Computed values

When ordered W0.5Mo0.5Se1.5Te0.5 in P3m1, trigonal (-0.8% uniaxial strain along [0001]) is calculated with PBE+D3(BJ), the mean transverse strain is 0.057 %.
We ran PBE+D3 on ordered Mg0.5Zn0.5O in P3m1, trigonal (+2% biaxial strain in the (10-10) plane, other dimensions held) and found that its mean electron mass is 0.24 electron masses.
When PbSn4GeTe6 in C2/m, monoclinic is calculated with HSEsol, the calculated band gap is 0.42 eV.
When ordered Ge0.25Si0.75 in P2/m, monoclinic (-1% uniaxial strain along [100]) is calculated with GLLB-SC, the hole mass (harmonic mean over directions) is 0.226 m_e.
In the lab, HfC (Fm-3m) shows a = 4.64 Å (powder, X-ray diffraction) and a density of 12.67 g/cm³ (NaCl type, X-ray density). When B1 hafnium monocarbide is calculated with DFT (PBE), the lattice constant a is 4.653 Å, the density is 12.56 g/cm³ and the mean distance to the nearest neighbour is 2.327 Å.
We ran DFT (PBE) on PdPt3GeSi3 in Pm and found that its density is 11.26 g/cm³, its mean distance to the nearest neighbour is 2.452 Å, its lattice constant a is 5.696 Å, its lattice constant b is 3.614 Å, its lattice constant c is 6.082 Å and its β of the conventional cell is 90.13 °.
When ordered Sn0.5Ge0.5TiO4 in P3, trigonal (at 6 GPa) is calculated with DFT (PBEsol), the hole mass (harmonic mean over directions) is 2.805 m_e.
When Cu3TaTi2 in P3m1, trigonal is calculated with DFT-LDA (remark: doubtful: it includes the strain energy of another functional's geometry), the energy of formation is 0.17 eV per atom.
We ran DFT (PBEsol) on Hf3Ca3Si2C2 in P-4m2, tetragonal and found that its volume is 18.9 Å³ per atom.
Measurements on Mo (Im-3m) at ambient pressure find a volume of 15.58 Å³/atom (diffraction). We ran r2SCAN meta-GGA on molybdenum in Im-3m, cubic (at 9 GPa) and found that its volume is 15.2 Å³ per atom.
When PbGePBi in R3m, rhombohedral is calculated with r2SCAN meta-GGA, the density of states within about 0.2 eV of the Fermi level is 0.359 states/eV per atom and the mean Fermi velocity is 7.336 10⁵ m/s.
When a sheet of Sn2Ge2P2IBr (+0.75% biaxial strain in its plane) is calculated with r2SCAN meta-GGA (remark: doubtful), the ionization potential is 5.41 eV.
When Co2Pd4Ge2Si in Pm is calculated with PET-OMat-S (machine-learned potential), the volume is 14.3 Å³ per atom.
When a sheet of ordered HfS1.5Se0.5 is calculated with r2SCAN meta-GGA (remark: without LO-TO splitting), the top optical phonon is 324 cm⁻¹.
We ran DFT (PBEsol) on Ni2GeSi in P21 (-2.4% biaxial strain in the (001) plane) and found that its density of states within about 0.2 eV of the Fermi level is 0.374 states/eV per atom, its energy relative to the unstrained cell is 6.119 meV/atom and its mean in-plane stress, positive in tension is -3.342 GPa.
Experimentally, unstrained MnF2 (P42/mnm) has an ordered moment of 5.12 μB (for Mn, neutron powder diffraction). We ran HSE03 on rutile-type manganese difluoride (+2.4% biaxial strain in the (001) plane) (remark: not the ground state) and found that its largest spin moment on one atom is 4.653 μB.
As measured, CuTi (amorphous) has a Young's modulus of 96.7 GPa (293 K). We ran EAM (force field) on CuTi in P-6m2, hexagonal (remark: doubtful: it relaxed to a cell whose proportions differ from the given one's by over 8%) and found that its shear modulus (Hill average) is 33.44 GPa, its Young's modulus (Hill average) is 89.94 GPa, its elastic constant C11 is 137.1 GPa, its elastic constant C12 is 93.67 GPa, its elastic constant C13 is 55.73 GPa and its elastic constant C33 is 184.4 GPa.
When α-cristobalite silicon dioxide in P4_12_12, tetragonal is calculated with WC, the energy relative to the I-42d structure is -1.88 meV/atom.
When V2Nb3Ta2C7 in R3m is calculated with DFT-LDA (remark: doubtful: it includes the strain energy of another functional's geometry), the energy of formation is -0.61 eV per atom.
Measurements on Zn (P63/mmc) find a volume of 15.21 Å³/atom (diffraction). When hcp zinc is calculated with DFT (PBE), the volume is 15.4 Å³ per atom.
We ran DFT (PBE) on Ta2WPtSi4 in Pm (+1.5% uniaxial strain along [010], other dimensions held) and found that its density of states within about 0.2 eV of the Fermi level is 0.594 states/eV per atom, its energy relative to the unstrained cell is 2.400 meV/atom and its uniaxial stress, positive in tension is 3.333 GPa.
When spinel Y2CdSe4 is calculated with PET-OMat-S (machine-learned potential), the volume is 29.4 Å³ per atom.
When MnVTa2 in P2/m, monoclinic (+2% biaxial strain in the (001) plane, other dimensions held) is calculated with DFT (PBE), the density of states within about 0.2 eV of the Fermi level is 1.042 states/eV per atom, the mean Fermi velocity is 3.540 10⁵ m/s, the energy relative to the unstrained cell is 15.83 meV/atom and the mean in-plane stress, positive in tension is 8.131 GPa.
We ran EAM (force field) on WTa in Cmmm, orthorhombic (-4.5% uniaxial strain along [010]) (remark: without LO-TO splitting) and found that its top optical phonon is 192 cm⁻¹.